{"formula": "Cl2 I2 Li3 Na1", "sg": "C2, No. 5", "xc": "DFT (PBEsol)", "transverse elastic wave velocity in the polycrystal [km/s]": 1.202, "θD from elastic constants [K]": 134.1}
{"formula": "Al5 In1", "sg": "P4/mmm, No. 123", "xc": "hybrid DFT (HSE06)", "density of states within about 0.2 eV of the Fermi energy [states/eV per atom]": 0.338}
{"formula": "Mg1 Se3 Te1 Zn3", "sg": "P3m1, No. 156", "case": "(11-20) plane strained biaxially by +1%", "xc": "DFT (PBEsol)", "average volume per atom [Å^3/atom]": 25.0}
{"formula": "Mo1 O8 V2", "sg": "Cmm2, No. 35", "case": "-0.75% [010] uniaxial strain", "xc": "DFT (r2SCAN)", "calculated VBM–CBM gap [eV]": 1.30}
{"formula": "AlB2-type MgB2", "sg": "P6/mmm", "expt.": "formation enthalpy -55.66 kJ/mol (calorimetry)", "xc": "DFT (r2SCAN)", "ΔEf [eV/atom]": -0.18}
{"formula": "La1 N4 Sc3", "sg": "P-43m, No. 215", "xc": "PET-MAD-S 1.6+D3(BJ) (machine-learned potential)", "ΔEf [eV/atom]": -1.75}
{"formula": "cubic indium mononitride", "expt.": "InN (P63mc): Debye temperature 674 K (300 K)", "xc": "DFT (r2SCAN)", "VRH Poisson's ratio": 0.325, "aggregate compressional wave velocity VP [km/s]": 5.589, "transverse elastic wave velocity in the polycrystal [km/s]": 2.845, "θD from elastic constants [K]": 379.4}
{"formula": "Ni2Ta4S7O5", "sg": "Amm2", "xc": "DFT (r2SCAN)", "ΔEf [eV/atom]": -1.50}